Crystal; Symmetry; System; Method; Remark; G0W0-corrected r2SCAN minimum direct band gap [eV]; Difference between the direct and fundamental band gaps (G0W0 from r2SCAN) [eV]; measured
orthorhombic magnesium azide; Ama2; start: r²SCAN; G₀W₀@r2SCAN; -; 8.45; 0.04; -
elpasolite Cs2NaYBr6; -; -; G₀W₀@r2SCAN; -; 7.19; 0.00; -
trigonal bismuth telluroiodide; P3m1; start: r²SCAN; G₀W₀@r2SCAN; -; 1.89; 0.04; BiTeI (P-3m1): band gap = 0.38 eV
orthorhombic Ag1 C6 Cs2 Ga1; Amm2; -; G₀W₀@r2SCAN; -; 5.43; 0.28; -
SrSm2Se4; I-42d; -; G₀W₀@r2SCAN; 4f levels left out; 3.06; 0.00; -
triclinic As1 Os2 Sb1 Te2; P-1; start: r²SCAN; G₀W₀@r2SCAN; -; 1.45; 0.18; -
monoclinic Li2 N5 Sc1 Ta2; C2/m; start: r²SCAN; G₀W₀@r2SCAN; -; 1.36; 0.16; -
NaAsSe2; Cc; -; G₀W₀@r2SCAN; -; 2.20; 0.01; NaAsSe2 (Pc): band gap = 1.75 eV (powder, optical absorption edge)
monoclinic Ge1 Li2 Mg2 O5; P2_1; start: r²SCAN; G₀W₀@r2SCAN; -; 6.80; 0.00; -
orthorhombic potassium bisulfate; Pna2_1; -; G₀W₀@r2SCAN; -; 9.78; 0.04; -
SnBrF; P4/nmm; -; G₀W₀@r2SCAN; -; 3.64; 0.25; -
orthorhombic Ge1 O5 Pb1 Ti1; Fmmm; start: r²SCAN; G₀W₀@r2SCAN; -; 4.87; 0.09; -
cubic barium fluoride; -; -; G₀W₀@r2SCAN; -; 10.56; 0.11; smallest direct gap = 11.0 eV (fluorite, single crystal, Γ15-Γ1 interband transition, above exciton peak, reflection spectra)
tetragonal In2 Pd1 S4; I4/m; start: r²SCAN; G₀W₀@r2SCAN; -; 3.05; 0.08; -
hexagonal Cl6 Hg1 Pb2; P-62m; start: r²SCAN; G₀W₀@r2SCAN; -; 3.96; 0.18; -
cubic Al1 Ba1 F6 Rb1; F-43m; start: r²SCAN; G₀W₀@r2SCAN; -; 12.49; 0.00; -
tetragonal N1 O2 Si1; I4_1/amd; -; G₀W₀@r2SCAN; -; 10.97; 0.00; -
tetragonal tribarium silicate; I4/mcm; -; G₀W₀@r2SCAN; -; 5.75; 0.03; -
defect chalcopyrite zinc aluminum telluride; -; start: r²SCAN; G₀W₀@r2SCAN; -; 3.00; 0.01; -
monoclinic Al1 B2 Lu1 O6; C2/c; -; G₀W₀@r2SCAN; -; 9.43; 0.16; -
monoclinic B1 Ba1 F3 O1; Cc; start: r²SCAN; G₀W₀@r2SCAN; -; 11.20; 0.14; -
vacancy-ordered double perovskite cesium hafnium chloride; -; start: r²SCAN; G₀W₀@r2SCAN; -; 7.17; 0.00; optical gap = 5.6 eV (powder, photoluminescence excitation maximum of the intrinsic 375 nm emission)
rhombohedral yttrium oxychloride; R-3m; -; G₀W₀@r2SCAN; -; 7.07; 0.33; -
tetragonal mercury indium selenide; I-4; start: r²SCAN; G₀W₀@r2SCAN; -; 1.64; 0.00; band gap = 1.58 eV (experimental column of Table 2)
CsHoS2; R-3m; -; G₀W₀@r2SCAN; 4f levels left out; 4.43; 0.63; -
tetragonal O5 S1 Si1; I422; start: r²SCAN; G₀W₀@r2SCAN; -; 10.05; 0.00; -
cubic Ir1 Sb1 Te1; P2_13; start: r²SCAN; G₀W₀@r2SCAN; -; 1.55; 0.48; -
high-temperature cubic rubidium perchlorate; -; start: r²SCAN; G₀W₀@r2SCAN; -; 9.26; 0.00; -
hexagonal In2 P2 Sr1; P6_3/mmc; -; G₀W₀@r2SCAN; -; 1.04; 0.00; -
orthorhombic magnesium silicon arsenide; C222; -; G₀W₀@r2SCAN; -; 1.87; 0.00; MgSiAs2 (I-42d): band gap = 1.83 eV
LiMgPO4; Pnma; -; G₀W₀@r2SCAN; -; 9.41; 0.00; -
CaRe2O8; I-4; start: r²SCAN; G₀W₀@r2SCAN; -; 6.20; 0.00; -